Simulation summary

SrAuCuSi2 (I-4m2) by TM => formation energy -0.44 eV/atom
ScSi2NbO8 (I-4m2) by LDA => formation energy -3.26 eV/atom
CdAlAsTe (R3m) by r2SCAN => formation energy -0.47 eV/atom
AgInTe2 (P-4m2) by r2SCAN => formation energy -0.36 eV/atom; vs experiment: AgInTe2 (I-42d): formation enthalpy = -115.1 kJ/mol (powder, 298 K, solid-state EMF at 420-489 K)